First-principles data

Calculations on In6 Pd2 Rh1 (space group P-3m1) with PET-MAD-S 1.6 (machine-learned potential) yield a V/N of 21.6 Å^3/atom.

Calculations on AlB2PAs2 (space group Imm2) with DFT (LDA) yield a V/N of 15.4 Å^3/atom.

In the lab, Ni4 W1 (I4/m) shows a volume of 11.67 Å³/atom (diffraction). With DFT-PBEsol, we obtain for Ni4 W1 (space group I4/m) a V/N of 11.3 Å^3/atom.

With DFT-r2SCAN, we obtain for Cu1 Pd12 Pt1 V2 (space group I4/mmm) a V/N of 14.4 Å^3/atom.

Calculations on Cd3 Hg2 S2 Te8 Zn5 (space group P1) with DFT-r2SCAN yield a V/N of 29.6 Å^3/atom.

With DFT-r2SCAN, we obtain for Co1 Ir1 Ta1 (space group P6_3/mmc) a V/N of 13.8 Å^3/atom.

With SevenNet-l3i5 (machine-learned potential), we obtain for NiCo4 (space group I4/mmm) a V/N of 10.8 Å^3/atom.

With DFT-r2SCAN, we obtain for Ti2VSi3 (space group Amm2) a V/N of 13.9 Å^3/atom.

Calculations on C5 Ta4 Ti1 (space group Immm) with DFT-PBEsol yield a V/N of 10.8 Å^3/atom.

Calculations on At1 Ba2 N2 (space group C2/c) with DFT-PBEsol yield a V/N of 26.8 Å^3/atom.

With PET-OMat-S (machine-learned potential), we obtain for Ca1 Cu1 N1 Sr1 (space group Cmcm) a V/N of 21.7 Å^3/atom.

With MACE-MPA-0 (machine-learned potential), we obtain for strontium orthogermanate (space group Fddd) a V/N of 16.6 Å^3/atom.

Calculations on Ni9AgAu2C3 (space group P-3m1) with optPBE-vdW yield a V/N of 11.5 Å^3/atom.

Calculations on PdAuCuSn2 (space group P3m1) with DFT-r2SCAN yield a V/N of 18.9 Å^3/atom.

Calculations on Mn1 Pt2 Sc1 (space group I4/mmm) with DFT-r2SCAN yield a V/N of 16.1 Å^3/atom.

With r²SCAN+D3(BJ)-ATM, we obtain for La2 Lu1 O6 Sc1 (space group P-6m2) a V/N of 15.5 Å^3/atom.

With DFT-PBEsol, we obtain for Ce1 Cu1 La1 O4 (space group Cmcm) a V/N of 13.4 Å^3/atom.

With DFT-HSE06, we obtain for CdHfN2 (space group P3m1) a V/N of 13.6 Å^3/atom.

Calculations on Fe1 Mn1 Ni2 (space group C2) with SevenNet-0 (machine-learned potential) yield a V/N of 11.1 Å^3/atom.

With DFT-HSE06, we obtain for Ni2 Pd1 V4 (space group Cmmm) a V/N of 12.6 Å^3/atom.

With PET-MAD-S 1.6 (machine-learned potential), we obtain for Ti4 Zn1 (space group Fmmm) (remark: doubtful: it relaxed to a cell whose proportions differ from the given one's by over 8%) a V/N of 16.6 Å^3/atom.

Calculations on CuAg3Sn2S4Se2 (space group P1) with PET-OMAD-S (machine-learned potential) yield a V/N of 23.5 Å^3/atom.

With DFT-PBEsol, we obtain for Co1 Ni4 Pt2 (space group C2/m) a V/N of 11.9 Å^3/atom.

With PET-MAD-S 1.6 (machine-learned potential), we obtain for S1 Sc8 (space group P-62m) a V/N of 22.6 Å^3/atom.

Calculations on Pt1 Ti2 V1 (space group Ama2) with DFT-HSE06 yield a V/N of 14.9 Å^3/atom.

Calculations on Ba1 Ca1 O6 Sr1 Ta1 (space group Cm) with DFT-r2SCAN yield a V/N of 14.9 Å^3/atom.

Calculations on Ge1 Pt6 Sc8 Sn1 (space group Fmm2) with PET-OMat-S (machine-learned potential) yield a V/N of 19.5 Å^3/atom.

With DFT-r2SCAN, we obtain for Mo5 Ti2 (space group R-3m) a V/N of 15.6 Å^3/atom.

Calculations on Al1 Ga1 Mg1 S2 Se1 Te1 (space group P1) with PET-OMat-S (machine-learned potential) yield a V/N of 26.2 Å^3/atom.

With rigid-ion Morse (force field), we obtain for Mg2 O3 Sr1 (space group Immm) a V/N of 12.4 Å^3/atom.

With DFT-HSE06, we obtain for Al1 Ga1 N10 Sc6 Y2 (space group C2) a V/N of 11.6 Å^3/atom.

With DFT-HSE06, we obtain for Mg2ZnNiO4 (space group Pm) a V/N of 11.8 Å^3/atom.